DFT results

Crystal; Space group; Case; Method; Remark; Result; measured
Ca2Ta2O7; Fd-3m; -; revTPSS; -; ΔEf -3.01 eV atom⁻¹; -
manganese monoselenide; R3̄m; ε_biax = +2% in the (0001) plane, all other strains zero; WC; -; magnetic moment per atom 0.00 μB/atom; -
Hf₃S₂Se₃Te; P3m1; -1.2% (0001) biaxial strain; r2SCAN+D3(BJ); -; mean atomic volume 24.5 Å³/atom; -
gallium monosulfide; -; sheet, uniaxial ΔL/L0 = +0.5% along the in-plane direction orthogonal to a shortest lattice vector; HSE06@PBE; -; E_vac − E_CBM 3.60 eV; -
NbO₄V; Pmn2₁; +2.25% [010] uniaxial strain; PBE+U; -; magnetic moment per atom 0.33 μB/atom; -
ordered CdSe₀.₅Te₀.₅; P3m1; -1% [11̄00] uniaxial strain; AM05; -; mean atomic volume 31.5 Å³/atom; -
disodium disulfide; Pm3̄m; -; r2SCAN; doubtful: it includes the strain energy of another functional's geometry; ΔEf -0.60 eV atom⁻¹; Na2S2 (P-62m): formation enthalpy -94.9 kcal/mol (298 K)
Al₇BaGeSr; P4mm; +1% (001) biaxial strain; PBE+D3; -; DOS within ~0.2 eV of EF 0.327 states/eV per atom; -
ordered Hf₀.₄Ti₀.₆N; I4/mmm; -; LDA; -; computed E_gap 0.00 eV; -
Bi2Sb2SeS3Te2; -; sheet; HSE06; doubtful; E_vac − E_CBM 4.69 eV; -
Ti2CSn; P63/mmc; on the lattice of Hf2CSn; PBE; -; computed E_gap 0.00 eV; -
zinc germanium dinitride; P6̄m2; -; PBEsol; -; mean atomic volume 11.2 Å³/atom; ZnGeN2 (Pna21): volume 11.40 Å³/atom (diffraction)
iridium(IV) oxide; P4₂/mnm; under 4 GPa pressure; PBEsol; -; ΔV/V0 -1.317 %; -
NaLiBa6N2; P-6m2; -; RPBE; -; lowest zone-center optical phonon frequency (negative if imaginary) 21.23 cm⁻¹; -
ZrSiC2; P3m1; +1.6% biaxial strain in the (0001) plane, other dimensions held; PBEsol; -; computed E_gap 0.88 eV; -
Co₃Fe₂Pt₃; Fmmm; using the Fe₂Co₃Ni₃ cell parameters; PBEsol; -; "DOS within ~0.2 eV of EF 1.054 states/eV per atom; maximum spin magnetic moment on a single atom 2.413 Bohr magnetons"; -
BiIn₂P; R3m; -; r2SCAN; -; computed E_gap 0.00 eV; -
Gd₂RbSi₄; Ima2; -; PBE+U; -; maximum spin magnetic moment on a single atom 7.000 Bohr magnetons; -
C₂ErV; R3̄m; using the ErNbC₂ cell parameters; r2SCAN; doubtful: the cell isn't fully relaxed; magnetic moment per atom 0.71 μB/atom; -
rhombohedral moly disulfide; -; -; PET-MAD-S 1.6+D3(BJ) (machine-learned potential); -; mean atomic volume 17.8 Å³/atom; volume 17.68 Å³/atom (diffraction)
ordered WS₁.₂₅Se₀.₇₅; P3m1; -0.5% (0001) biaxial strain; GFN1-xTB (tight binding); -; "energy relative to the unstrained structure 0.632 meV per atom; half-trace of the in-plane stress tensor (compression negative) -1.156 GPa"; -
hexagonal LaCl3; P63/m; -; PBE+D3(BJ); -; computed minimum direct band gap 3.966 eV; band gap 7.0 eV
Li2Hg2Sn2Sb3As; Fmm2; -; PBE; -; computed E_gap 0.00 eV; -
MnBr2; C2/m; -; r2SCAN; -; magnetic moment per atom 0.00 μB/atom; -
GeReS₂Se₂; P3m1; -; LDA; doubtful: it includes the strain energy of another functional's geometry; ΔEf -0.18 eV atom⁻¹; -
ordered Ge₀.₁₂₅Si₀.₈₇₅C; P3m1; -; PET-OMat-S (machine-learned potential); -; "Hill-averaged shear modulus GH 178.5 GPa; Hill Young's modulus EH 415.1 GPa; single-crystal elastic constant C11 467.2 GPa; single-crystal elastic constant C12 98.73 GPa; single-crystal elastic constant C13 48.90 GPa; single-crystal elastic constant C33 519.0 GPa"; -
Fe₂P₂Sr; I4/mmm; -; rSCAN; doubtful: it includes the strain energy of another functional's geometry; ΔEf -0.71 eV atom⁻¹; -
O₈Si₂SnTi; P3; -; SevenNet-0 (machine-learned potential); -; lowest zone-center optical phonon frequency (negative if imaginary) -31.33 cm⁻¹; -
ordered CdS₀.₅Te₀.₅; Cm; ε_biax = +3% in the (010) plane, all other strains zero; r2SCAN; -; half-trace of the in-plane stress tensor (compression negative) 2.901 GPa; -
Ga4SeS3; P3m1; +1.5% biaxial strain in the (0001) plane, other dimensions held; PBE+D3(BJ); -; "average nearest-neighbor distance 2.391 Å; shortest S–neighbor distance in the first coordination shell 2.370 Å; maximum distance from S to its first-shell neighbors 2.372 Å"; -
ferroelectric LiNbO3; R3c; -0.5% uniaxial strain along [11-20]; r2SCAN; -; "energy relative to the unstrained structure 0.144 meV per atom; stress along the uniaxial loading direction (positive for tension) -0.861 GPa"; -
orthorhombic caustic soda; -; -; PBE; doubtful; b-axis length 11.61 Å; b = 11.378 Å (294 K, X-ray diffraction, on the paper's own axes)